Si–25% Ge alloy with aluminum doping of 10^20 cm⁻³, grown at 900 °C under a hydrogen partial pressure of 10^−1 bar and post-annealed at 300 °C; our DFT code (r²SCAN); log10 p (cm^-3) 20.00; acceptor level E<sub>A</sub> 0.0268 eV; supersaturation Δμ 0.0418 eV
α-hafnium nitride iodide, (001) slab; band alignment in G0W0 (on r²SCAN's bands); G₀W₀ ionisation potential (IP) 7.04 eV; electron affinity χ of the lowest-energy surface from G_0W_0 3.75 eV
threefold vacancy beside Nb and Sr in HfO2 at Δμ(O) = −2 eV; HSE06; U_eff 0.714 eV; binding energy E<sub>bind</sub> 2.06 eV
lead chloride (PbCl<sub>2</sub>) in Fm-3m, ion: Cl, by: vacancy, directions: 3; r²SCAN+rVV10 (on a learned potential's structures, which DFT didn't relax again where its forces were small, with any size correction from that potential's own relaxations); E<sub>m</sub> (Cl vacancy, 3D) 0.20 eV
thorium (Th) in Im-3m; r2SCAN; formation enthalpy 0.16 eV per atom
magnesium monoiodide (MgI) in P-3m1; a fit to the RPA's screening (on r²SCAN's bands); screening wavenumber 1.06 Å⁻¹
lithium disilicate (Li<sub>2</sub>Si<sub>2</sub>O<sub>5</sub>) in Pbcn; r2SCAN; cell volume per atom 11.0 Å³/atom; vs measured: volume 11.06 Å³/atom (diffraction)
Pr<sub>3</sub>Lu<sub>2</sub>Pt<sub>3</sub> in P6<sub>3</sub>/mcm; r2SCAN; formation enthalpy -1.00 eV per atom
Na<sub>3</sub>InCl<sub>6</sub> in P2<sub>1</sub>/c; r²SCAN+rVV10; net magnetic moment μ 0.00 Bohr magnetons per atom
rhombohedral yttrium oxychloride; HSE06; calculated energy band gap 5.79 eV
SrSF in I4/mmm, (001) slab, another cut; r2SCAN; E<sub>surf</sub> 1.57 J m-2
LiSrAsS<sub>4</sub> in I-4; HSE06; calculated E<sub>g</sub> (direct) 2.08 eV
delafossite YCuO<sub>2</sub> in R-3m; r²SCAN+rVV10; formation enthalpy -2.61 eV per atom
ordered Cs<sub>0.4</sub>Li<sub>0.6</sub>F in P321; DD-r²SCANH with spin-orbit coupling; offset of the lowest direct gap above the band gap computed with DD-r²SCANH 0.25 eV
Tl<sub>2</sub>ZnSe<sub>2</sub> in P-4m2; HSE06+D3; calculated E<sub>g</sub> (direct) 1.65 eV; density 8.13 g/cm^3; formation energy with respect to competing phases 70 meV atom⁻¹
Al2Mo3O12 in R-3; r2SCAN; cell volume per atom 15.8 Å³/atom
LuSI in R-3m; r²SCAN+rVV10; net magnetic moment μ 0.00 Bohr magnetons per atom
Pt/Re/Ru(0001) under +1% strain at 170 °C; VASP (RPBE); center of the d band -2.75 eV; E<sub>exch</sub> with layer 2 (minimum) 1.18 eV; ΔE for CO adsorption -0.886 eV; ν<sub>M</sub>–CO (atop) 426 1/cm; wavenumber of the C–O stretching vibration of CO adsorbed atop 2069 1/cm
ThZnAsN in R-3m; HSE06+D3; net magnetic moment μ 0.00 Bohr magnetons per atom
ScAu2Al in Fm-3m, (331) surface; r²SCAN+rVV10; work function φ 4.38 eV
La2PCl2 in R-3m; r²SCAN+rVV10; formation enthalpy -2.33 eV per atom
2H-tungsten diselenide, (0001) slab; r²SCAN+rVV10; ionization potential 5.23 eV; vs measured: ionisation energy 5.3 eV ((0001) face, photoemission)
ZnTe grown at 830 °C and anion share 0.8 with Cu and S doping concentrations of 10^17.7 and 10^17.5 cm⁻³; VASP (PBEsol); log10 p (cm^-3) 18.85; log₁₀ of the concentration of compensating charges in cm⁻³ 12.29; solid solubility as log10(atoms/cm³) 20.39; supersaturation Δμ -0.664 eV
SrIr<sub>2</sub>Si<sub>2</sub> in I4/mmm, (001) slab; r2SCAN; E<sub>surf</sub> 1.14 J m-2